First-principles data

PET-OMat-S (machine-learned potential) run on GeScSbSe4 (space group I-4m2), uniaxial strain ε = +2.4% along [001] finished: average volume per atom = 25.8 Å³/atom
DFT (PBE) run on hexagonal tungsten trioxide (space group P6/mmm) finished: average volume per atom = 15.4 Å³/atom; vs experiment: volume = 14.99 Å³/atom (diffraction)
DFT (r2SCAN) run on ZrNbN2 (zirconium niobium nitride) (space group P-6m2) finished: average volume per atom = 11.3 Å³/atom
rev-vdW-DF2 run on PbSiCSn (space group Pmm2) finished: average volume per atom = 22.7 Å³/atom
PBEsol+D3(BJ) run on lithium magnesium germanate (space group C2/m) finished: average volume per atom = 8.6 Å³/atom
DFT (r2SCAN) run on T2-V5B2Si, uniaxial strain ε = +1% along [110] finished: average volume per atom = 11.2 Å³/atom; vs experiment: unstrained V5B2Si (I4/mcm): volume = 11.38 Å³/atom (diffraction)
PET-OMat-S+D3(BJ) (machine-learned potential) run on In3Ga2AlAs6 (indium gallium aluminum arsenide) (space group P3m1) finished: average volume per atom = 25.7 Å³/atom
PET-MAD-S 1.6 (machine-learned potential) run on BaCdPF (space group P4/nmm) finished: average volume per atom = 22.5 Å³/atom
PET-OMAD-S+D3(BJ) (machine-learned potential) run on Ge3Se2S4 (space group P-1) finished: average volume per atom = 19.1 Å³/atom
PET-MAD-S 1.6 (machine-learned potential) run on thallium arsenic selenide (space group R3m) finished: average volume per atom = 30.5 Å³/atom; vs experiment: volume = 28.50 Å³/atom (diffraction)
PET-MAD-S 1.6+D3(BJ) (machine-learned potential) run on InGaAlSb3 (indium gallium aluminum antimonide) (space group P3m1), uniaxial strain ε = -2% along [1-100] finished: average volume per atom = 30.3 Å³/atom
MACE-MPA-0 (machine-learned potential) run on Co3NiSi8 (cobalt nickel silicide) (space group C2/m), +0.5% (001) biaxial strain finished: average volume per atom = 13.1 Å³/atom